Calculated properties

* monoclinic molybdenum dioxydibromide (MoO2Br2) [Cc]: r2SCAN+rVV10 density 4.27 g cm⁻³, decomposition energy (negative if stable) -33 meV per atom, cohesive energy of the solid 4.35 eV atom⁻¹
* BiMg2VO6 [Cmcm]: r2SCAN, of the electrons alone, at long wavelengths refr. index 1.931, optical anisotropy Δn 0.156
* tetragonal Rb3TbF6 [I4/m]: r2SCAN meta-GGA density 4.19 g cm⁻³, decomposition energy (negative if stable) 34 meV per atom
* HgTaS2 [Pbcm], wavelength: 1016, thickness: 10: r2SCAN, from the optical spectrum intraband plasma frequency 3.35 eV
* trigonal Na2PdC2 [P-3m1]: HSE06 hybrid DFT computed direct gap Eg^dir 1.72 eV [lab value: smallest direct gap 2.09 eV (powder, diffuse reflectance)]
* orthorhombic sodium tetrachloroberyllate (Na2BeCl4) [Pna2_1]: r2SCAN meta-GGA magnetic moment per atom 0.00 μB/atom
* trigonal CsNa2TaO4 [P3_121], temperature: 300: Boltzmann equation in r2SCAN mean phonon thermal conductivity at 300 K calculated with the r2SCAN functional 1.62 W/(m·K), lattice thermal conductivity along the least conductive direction at 300 K (BTE, r2SCAN) 1.61 W/(m·K), κph anisotropy ratio (max/min, 300 K, r2SCAN-BTE) 1.00, mean relative spectral width of the phonon modes at 300 K from Boltzmann transport theory at the r²SCAN level 3.2 %, coherence fraction κC/(κP + κC) at 300 K from r2SCAN BTE calculations 17 %
* cubic barium indium tantalate (Ba2InTaO6) [Fm-3m]: r2SCAN meta-GGA density 7.73 g cm⁻³, decomposition energy (negative if stable) -71 meV per atom, cohesive energy of the solid 6.13 eV atom⁻¹
* KNbO3 [Amm2]: r2SCAN meta-GGA (remark: without LO-TO splitting) ω_max(Γ) 603 cm-1 [lab value: highest zone-centre phonon 600 cm⁻¹ (orthorhombic perovskite, ceramic, 300 K, Raman)]
* LiCuS [Cmme]: HSE06 hybrid DFT formation energy per atom -0.88 eV atom⁻¹
* monoclinic ZrSn6F16 [C2/c]: r2SCAN+rVV10 total (electronic + ionic) dielectric constant 20.0
* orthorhombic CsCuTiSe3 [Cmc2_1], gap: own, wavelength: 589, thickness: 500: r2SCAN+rVV10 birefringence at 589 nm 0.214